Calculated properties

[MS2] vanadium pentoxide in I4/mmm (remark: doubtful: it includes the strain energy of another functional's geometry): formation energy = -2.16 eV/atom; vs observed: V2O5 (Pmmn): formation enthalpy = -1551 kJ/mol (powder, 298 K, standard enthalpy quoted from the CRC Handbook)
[PBEsol] indium nitride in P-6m2: formation energy = 0.51 eV/atom; vs observed: InN (wurtzite, P63mc): formation enthalpy = -17.6 kJ/mol, or -0.0912 eV/atom (298 K)
[PBEsol] GaInAsSb in I-4m2: formation energy = -0.13 eV/atom
[PBEsol] Sn2GeC in Pmm2: formation energy = 0.60 eV/atom
[PBEsol] WTa2C3 in Cmcm: formation energy = -0.39 eV/atom
[TPSS] β-tungsten diphosphide (remark: doubtful: it includes the strain energy of another functional's geometry): formation energy = -0.37 eV/atom
[MACE-MPA-0 (machine-learned potential)] NbLuO2Se2 in P-4m2: formation energy = -1.50 eV/atom
[LDA] SiSn in Pm-3m: formation energy = 0.41 eV/atom
[PBE] Au2Ni3Dy in P6/mmm: formation energy = -0.35 eV/atom
[PBE] NbW7 in P-4m2: formation energy = 0.09 eV/atom
[SevenNet-0 (machine-learned potential)] Ca3GeP in Pm-3m: formation energy = -0.67 eV/atom
[PBEsol] stannite copper zinc germanium selenide in I-42m: formation energy = -0.34 eV/atom